DFT (PBEsol) run on monoclinic Mn3Fe4Co in C2/m, -2% uniaxial strain along [100] finished: V/N = 10.8 Å³/atom
DFT (PBEsol) run on monoclinic PtNiGe in Pm finished: V/N = 13.6 Å³/atom
rev-vdW-DF2 run on rhombohedral SnPbSTe in R3m, at 4.5 GPa finished: V/N = 26.9 Å³/atom
DFT (PBEsol) run on Ga2NP in P3m1 finished: V/N = 15.5 Å³/atom
DFT (PBEsol) run on rhombohedral PbB2SiO6 in R-3 finished: V/N = 10.4 Å³/atom
PET-OMAD-S (machine-learned potential) run on tetragonal tungsten trioxide in P-421m, -1.2% biaxial strain in the (001) plane finished: V/N = 13.8 Å³/atom; vs lab value: unstrained WO3 (P21/c): volume = 13.24 Å³/atom (diffraction)
DFT (PBEsol) run on paraelectric lithium niobate finished: V/N = 10.6 Å³/atom; vs lab value: volume = 10.29 Å³/atom (diffraction)
PET-OMat-S (machine-learned potential) run on monoclinic AlWMo2 in P2/m, -1.6% biaxial strain in the (100) plane finished: V/N = 15.4 Å³/atom
PBE+D3(BJ) run on tetragonal AuSbS2 in P4mm finished: V/N = 21.5 Å³/atom
DFT (PBEsol) run on Cd2SbTaAs4 in Pmm2 finished: V/N = 27.7 Å³/atom
MACE-MPA-0 (machine-learned potential) run on orthorhombic ordered Ni2Ge0.75Si0.25 in Imm2, at 12 GPa finished: V/N = 11.0 Å³/atom
r2SCAN meta-GGA run on Ti2AgCu in P4mm, +0.75% biaxial strain in the (001) plane finished: V/N = 15.6 Å³/atom
GFN1-xTB (tight binding) run on trigonal Ga5AlP6 in P3m1 finished: V/N = 22.3 Å³/atom
DFT (PBE) run on orthorhombic ordered KTa0.5Nb0.5O3 in Pmm2 finished: V/N = 13.2 Å³/atom
PET-OMAD-S (machine-learned potential) run on In5Sb4Bi in I-4m2 finished: V/N = 35.2 Å³/atom
PET-OMat-S+D3(BJ) (machine-learned potential) run on hexagonal InBiO2 in P63/mmc finished: V/N = 19.0 Å³/atom
PW91 run on PtPdNi2Si4 in Pm, -2% biaxial strain in the (010) plane finished: V/N = 13.7 Å³/atom
DFT (PBE) run on SrPbF4 in P4/mmm finished: V/N = 17.5 Å³/atom
PBE+U run on monoclinic LiMgCr3O7 in P21/m finished: V/N = 10.9 Å³/atom
PET-MAD-S 1.6 (machine-learned potential) run on stannite CZTSe finished: V/N = 23.2 Å³/atom; vs lab value: volume = 22.93 Å³/atom (diffraction)
r2SCAN meta-GGA run on cubic Zr3VO8 in Pm-3m, at 8 GPa finished: V/N = 10.2 Å³/atom
MACE-MPA-0+D3(BJ) (machine-learned potential) run on rhombohedral LaScS2Cl2 in R3m, at 6 GPa finished: V/N = 21.7 Å³/atom
MACE-MPA-0 (machine-learned potential) run on rhombohedral HfNbC2 in R-3m finished: V/N = 11.9 Å³/atom
r2SCAN meta-GGA run on rhombohedral Y2ZnP2Br2 in R3m finished: V/N = 27.6 Å³/atom
PET-OMat-S (machine-learned potential) run on karrooite (magnesium dititanate) in Cmcm, at 9 GPa finished: V/N = 11.1 Å³/atom; vs lab value: MgTi2O5 (Cmcm) at ambient pressure: volume = 11.37 Å³/atom (diffraction)
SevenNet-0 (machine-learned potential) run on monoclinic ordered Si0.5Ge0.125Sn0.375 in Cm (remark: doubtful: it relaxed to a cell whose proportions differ from the given one's by over 8%) finished: V/N = 25.5 Å³/atom
DFT (PBE) run on rhombohedral TiMo in R-3m, at 3 GPa finished: V/N = 16.1 Å³/atom
WC run on VWN in P4/nmm finished: V/N = 11.0 Å³/atom
DFT (PBE) run on L21 AuAgZn2, +0.8% biaxial strain in the (001) plane finished: V/N = 16.1 Å³/atom; vs lab value: unstrained AuAgZn2 (Fm-3m): volume = 15.60 Å³/atom (diffraction)
PET-MAD-S 1.6 (machine-learned potential) run on orthorhombic ordered W0.75Mo0.25Si2 in Cmmm, -0.5% biaxial strain in the (100) plane finished: V/N = 13.2 Å³/atom
DFT (PBEsol) run on tetragonal Sr2PbTiO6 in P4/mmm finished: V/N = 13.5 Å³/atom
PET-OMat-S (machine-learned potential) run on trigonal Cd3S2Se in P3m1, at 3 GPa finished: V/N = 25.9 Å³/atom